Calculated properties

Task: estimate the LDA result for Tl2HCl [P4/mmm, No. 123].
Answer: elastic constant C44 2.61 GPa and Poisson's ratio (Hill average) 0.362

Task: estimate the LDA result for AlNiPdHf [P-6m2, No. 187].
Answer: formation energy -0.75 eV/atom

Q: What does PBEsol give for CoNiZnO4 [Imma] (at 10 GPa)?
A: The computed band gap is 0.00 eV.

Q: What does r²SCAN give for KBrF2 [R-3m, No. 166]?
A: The hole mass (harmonic mean over directions) is 2.244 m_e, the elastic constant C11 is 27.14 GPa, the elastic constant C12 is 14.57 GPa, the elastic constant C13 is 17.70 GPa and the elastic constant C33 is 31.21 GPa.

Task: estimate the r²SCAN result for AlGa3Co4 [R-3m, No. 166].
Answer: elastic constant C33 384.8 GPa, elastic constant C44 89.31 GPa, Poisson's ratio (Hill average) 0.284, longitudinal speed of sound in a polycrystal 6.285 km/s, transverse speed of sound in a polycrystal 3.452 km/s and elastic Debye temperature 508.6 K

Q: What does PBEsol give for TaFePb2O6 [Pmm2, No. 25] ([001] axis strained uniaxially by -1%) (remark: not the ground state)?
A: The density of states within about 0.2 eV of the Fermi level is 0.302 states/eV per atom, the spin polarisation near the Fermi level is -47.26 %, the largest spin moment on one atom is 3.252 μB, the energy relative to the unstrained cell is 0.992 meV/atom and the uniaxial stress, positive in tension is -2.353 GPa.
In the lab, unstrained TaFePb2O6 (alloy, R3m) shows an ordered moment of 3.08 μB (for Fe, 10 K, neutron powder diffraction).

Q: What does SevenNet-0+D3(BJ) (machine-learned potential) give for Sc4Sr3O9 [R3, No. 146]?
A: The volume is 13.7 Å³/atom.

Q: What does LDA give for IrMg2Ca [Cmcm, No. 63] (remark: doubtful: it includes the strain energy of another functional's geometry)?
A: The formation energy is -0.32 eV/atom.